Calculated properties

AM05 gives rock-salt titanium carbide (#225) an elastic constant C44 of 170.5 GPa, a Hill-averaged Poisson ratio of 0.214, a polycrystalline longitudinal sound velocity of 10.14 km s⁻¹, an isotropic aggregate VS of 6.117 km s⁻¹ and an elastic-constant Debye temperature TD of 938.9 K. In experiments on it, the C44 is 175 GPa, the Poisson's ratio is 0.17 (sound velocity), the longitudinal speed of sound is 10.12 km/s (ceramic, ultrasonic pulse-echo), the transverse speed of sound is 6.1 km/s (ceramic, 96% dense, pulse-echo ultrasonic) and the Debye temperature is 923 K.

DFT (PBEsol) gives Ni2AuSn (#225) an elastic constant C44 of 73.62 GPa and a Hill-averaged Poisson ratio of 0.414.